Q: What does hybrid DFT (HSE06) give for a (010) slab of gallium aluminum arsenide Ga₂AlAs₃ (Cc, No. 9) (film thickness 3.5 Å)?
A: The calculated Eg (direct) is 2.844 eV.

Task: estimate the HISS+SOC result for AlSiTe (R-3m).
Answer: calculated Eg (direct) 2.218 eV and hole conductivity effective mass (directional harmonic mean) 0.319 m_e

Q: What does hybrid DFT (HSE06) give for a (001) slab of Bi1 S1 Te1 (C2/m, No. 12) (film thickness 16.9 Å)?
A: The calculated Eg (direct) is 0.760 eV.

Task: estimate the HSE06+D3 result for the magnesium aluminum selenide MgAl₂Se₄ (R-3m, No. 166).
Answer: calculated Eg (direct) 2.154 eV and hole conductivity effective mass (directional harmonic mean) 0.780 m_e

Task: estimate the hybrid DFT (HSE06) result for a (010) slab of Cs1 N1 O3 Os1 (Pnma, No. 62) (film thickness 3.6 Å).
Answer: calculated Eg (direct) 4.699 eV

Task: estimate the MGGAC result for an atomically thin sheet of ordered Hf₀.₅Zr₀.₅S₁.₅Se₀.₅ (C2/m, No. 12) (thickness of 3 layers).
Answer: calculated Eg (direct) 1.442 eV

Task: estimate the HSE06@PBE result for a (11-20) slab of Cd1 Pb1 S1 Te1 (R3m, No. 160) (film thickness 4.2 Å).
Answer: calculated Eg (direct) 2.858 eV

Task: estimate the optB88-vdW result for La1 O4 Sb1 (C2/c, No. 15).
Answer: calculated Eg (direct) 2.545 eV

Q: What does HSEsol give for the (010) surface of RuSbAs (P21/c) (16.1 Å film)?
A: The calculated Eg (direct) is 0.620 eV.

Q: What does HSEsol give for the tantalum iridium aluminum antimonide Ta₂Ir₂AlSb (I-42d, No. 122)?
A: The calculated Eg (direct) is 1.215 eV and the hole conductivity effective mass (directional harmonic mean) is 0.553 m_e.

Task: estimate the DFT (r2SCAN) result for a (10-10) slab of zinc lead fluoride ZnPbF₆ (R-3, No. 148) (film thickness 4.6 Å).
Answer: calculated Eg (direct) 0.587 eV

Task: estimate the HSE12s result for the (10-10) surface of Cd6S2Se3Te (P31m) (19.3 Å film).
Answer: calculated Eg (direct) 2.121 eV

Q: What does hybrid DFT (HSE06) give for a (11-20) slab of Cs-Rb-Hg-Bi compound Cs₂Rb₂HgBi₂ (R-3m, No. 166) (film thickness 6.4 Å)?
A: The calculated Eg (direct) is 0.869 eV.

Q: What does HSEsol+SOC give for a sheet of Hf3TiS8 (R-3m) (3 layers)?
A: The calculated Eg (direct) is 1.310 eV.

Task: estimate the HSEsol result for stishovite (SiO2) (P42/mnm).
Answer: calculated Eg (direct) 7.728 eV
In the lab, it shows an optical gap of 8.75 eV (single crystal, 290 K, optical absorption threshold).

Q: What does hybrid DFT (HSE06) give for a (110) slab of rubidium rhodium hydride Rb₃RhH₆ (Fm-3m, No. 225) (film thickness 6.1 Å)?
A: The calculated Eg (direct) is 2.974 eV.

Task: estimate the DFT (PBEsol) result for YAuO2 (R-3m).
Answer: calculated Eg (direct) 2.525 eV

Task: estimate the HSE12 result for a sheet of BSe (R-3m) (4 layers).
Answer: calculated Eg (direct) 4.074 eV

Q: What does sX-LDA give for a (010) slab of Cs2 H5 N1 (Cm, No. 8) (film thickness 4.4 Å)?
A: The calculated Eg (direct) is 3.020 eV.

Task: estimate the HISS result for an atomically thin sheet of S1 Sb2 Se1 Te1 (C2/m, No. 12) (thickness of 3 layers).
Answer: calculated Eg (direct) 0.502 eV

Q: What does HSEsol give for a (11-20) slab of titanium ruthenium antimonide Ti₂Ru₃Sb₂ (R3m, No. 160) (film thickness 10.9 Å)?
A: The calculated Eg (direct) is 0.400 eV.

Q: What does DFT (PBEsol) give for a (11-20) slab of thallium bromide TlBr (P6₃/mmc, No. 194) (film thickness 11.2 Å)?
A: The calculated Eg (direct) is 2.017 eV.
Measurements on bulk TlBr (Pm-3m) find a smallest direct gap of 3.02 eV.

Task: estimate the HISS result for a (11-20) slab of potassium copper telluride KCuTe (P-6m2, No. 187) (film thickness 6.6 Å).
Answer: calculated Eg (direct) 2.683 eV

Task: estimate the DFT (r2SCAN) result for a (100) slab of rubidium sodium sulfide RbNaS (P4/nmm, No. 129) (film thickness 9.3 Å).
Answer: calculated Eg (direct) 2.461 eV

Q: What does DFT (r2SCAN) give for Mg1 S2 Se1 Zn2 (Imm2, No. 44)?
A: The calculated Eg (direct) is 2.684 eV.

Task: estimate the DFT (r2SCAN) result for ordered CdS₀.₆Se₀.₂Te₀.₂ (Imm2, No. 44).
Answer: calculated Eg (direct) 0.942 eV

Task: estimate the DFT-LDA result for an atomically thin sheet of Ge1 In1 S3 (P-31m, No. 162) (1 ML).
Answer: calculated Eg (direct) 1.976 eV

Q: What does HISS give for an atomically thin sheet of copper aluminum telluride CuAlTe₂ (Pm, No. 6) (thickness of 2 layers)?
A: The calculated Eg (direct) is 2.148 eV.
When bulk CuAlTe2 (I-42d) is measured, the band gap is 2.06 eV.

Q: What does DFT (r2SCAN) give for a (100) slab of cesium actinium fluoride CsAc₂F₇ (Cmmm, No. 65) (film thickness 7.8 Å)?
A: The calculated Eg (direct) is 6.357 eV.

Q: What does hybrid DFT (HSE06) give for a (001) slab of tin sulfide SnS (P4/nmm, No. 129) (film thickness 23.0 Å)?
A: The calculated Eg (direct) is 1.031 eV.
In experiments on bulk SnS (alpha-SnS, orthorhombic Pnma), the smallest direct gap is 1.3 eV (single crystal, 300 K, spectroscopic ellipsometry).

Q: What does hybrid DFT (HSE06) give for a (110) slab of ordered In₀.₅GaAl₀.₅Se₃ (C2/c, No. 15) (film thickness 8.4 Å)?
A: The calculated Eg (direct) is 2.320 eV.

Q: What does sX-LDA give for a sheet of PtS2 (Pbca) (2 layers)?
A: The calculated Eg (direct) is 2.501 eV.